Within GW (G₀W₀@HSE06), Na2La2SbCl5 (I4/mmm) (at 1 GPa) is found to have a calculated minimum direct energy gap of 0.576 eV.
Within evGW@r²SCAN, Ag2 Cl6 Ti1 (No. 148) is found to have a calculated minimum direct energy gap of 4.449 eV.
Ge2 O6 Sn3 Zn1 (No. 99) (at a pressure of 1 GPa) was studied in DD-PBE0, where its calculated minimum direct energy gap equals 1.749 eV.
Within r²SCAN, a sheet of Sb4S3Se3 (+4% biaxial strain in its plane) is found to have a calculated minimum direct energy gap of 1.273 eV.
Within HSE06+D3(BJ), C4H20Cl6Ir2O6 (P-1) (+1.6% biaxial strain in the (001) plane, other dimensions held) is found to have a calculated minimum direct energy gap of 3.783 eV.
Within HSE, O4 Pb3 (No. 135) is found to have a calculated minimum direct energy gap of 2.150 eV.
K1 Lu1 O2 (No. 194) (at a pressure of 20 GPa) was studied in HSE, where its calculated minimum direct energy gap equals 5.950 eV.
Al3 As1 P1 Sb1 (No. 156) (same cell size and shape as Ga$_{3}$PAsSb) was studied in GGA-PBEsol, where its calculated minimum direct energy gap equals 0.513 eV.
Within LDA, Ca1 O6 V2 (No. 162) is found to have a calculated minimum direct energy gap of 1.796 eV.
Within M06-SX, Pb6S5Se (C2/m) (-0.8% uniaxial strain along [100]) is found to have a calculated minimum direct energy gap of 0.919 eV.
beta-tridymite SiO$_{2}$ was studied in LMBJ, where its calculated minimum direct energy gap equals 9.163 eV. In experiments on SiO2 (P42/mnm), the optical gap is 8.75 eV (single crystal, 290 K, optical absorption threshold).
Se2 Sr2 Te1 (No. 139) (at a pressure of 4 GPa) was studied in HSE, where its calculated minimum direct energy gap equals 2.413 eV and its m$_{h}$* (harmonic average over directions) equals 0.485 m₀.
Al3 In1 S1 Te5 (No. 8) was studied in DD-r²SCANH, where its calculated minimum direct energy gap equals 1.771 eV.
Bi3 Cs1 Mg4 (No. 123) was studied in M06-SX, where its calculated minimum direct energy gap equals 1.179 eV.
F8 Tl1 V1 (No. 38) was studied in r²SCAN, where its calculated minimum direct energy gap equals 2.659 eV.
Within GGA-PBEsol, Mo1 O18 Pb6 W3 (No. 146) (same cell size and shape as Ba$_{6}$MoW$_{3}$O$_{18}$) is found to have a calculated minimum direct energy gap of 2.514 eV.
Within HSE, Ba2HfO4 (I4/mmm) (at 15 GPa) (remark: doubtful: two programs disagree under PBEsol) is found to have a calculated minimum direct energy gap of 5.074 eV, a C$_{33}$ of 329.8 GPa, a ν (Hill average) of 0.336 and a longitudinal wave velocity of the polycrystalline aggregate of 5.902 km s⁻¹.
Within r²SCAN, C$_{10}$H$_{20}$MgO$_{12}$ (No. 2) (at a pressure of 0.5 GPa) is found to have a calculated minimum direct energy gap of 3.363 eV.
Within HSE06+D3(BJ), Au1 F5 Si6 (No. 63) is found to have a calculated minimum direct energy gap of 0.726 eV, a m$_{h}$* (harmonic average over directions) of 0.386 m₀ and a median optical excitation energy of 2.158 eV.
H5 Na1 Rb4 (No. 166) was studied in HSE, where its calculated minimum direct energy gap equals 3.965 eV.
Within PBE0, Ga7P6Sb (Cm) is found to have a calculated minimum direct energy gap of 2.360 eV.
Within TPSSh, Cl5 Rb2 Sb1 Se1 (No. 107) (applied [110]–[001] shear of +3.38%) is found to have a calculated minimum direct energy gap of 1.084 eV, a strain energy per atom of 0.544 meV/atom and a shear stress of 0.166 GPa.
Within r²SCAN, Cs6OSe2 (P-3m1) is found to have a calculated minimum direct energy gap of 2.322 eV.
Al4 As1 In1 P4 (No. 44) was studied in r²SCAN, where its calculated minimum direct energy gap equals 1.606 eV.
Within HSE12, Hf2 N2 Se1 (No. 164) is found to have a calculated minimum direct energy gap of 3.128 eV and a median optical excitation energy of 6.950 eV.
C$_{6}$H$_{6}$BrN (No. 11) (at a pressure of 1.5 GPa) was studied in RS-DDH, where its calculated minimum direct energy gap equals 6.030 eV.
O3 Si1 Sn1 (No. 13) was studied in HSE, where its calculated minimum direct energy gap equals 3.476 eV.
Na1 O6 Sn2 Y1 (No. 123) was studied in HSEsol, where its calculated minimum direct energy gap equals 4.115 eV.
PdPbS2Te (C2/m) was studied in r²SCAN+rVV10, where its calculated minimum direct energy gap equals 0.683 eV.
F6 Li2 Si1 (No. 150) was studied in GW (G₀W₀@r²SCAN), where its calculated minimum direct energy gap equals 13.47 eV.
Within PBEsol+D3, Br6 Rb3 Sb1 (No. 225) is found to have a calculated minimum direct energy gap of 2.820 eV.
Within GW (G₀W₀@HSE06), Ag1 Hg1 K1 S2 (No. 12) ((010) in-plane biaxial strain of +3%, no out-of-plane cell relaxation) is found to have a calculated minimum direct energy gap of 1.489 eV.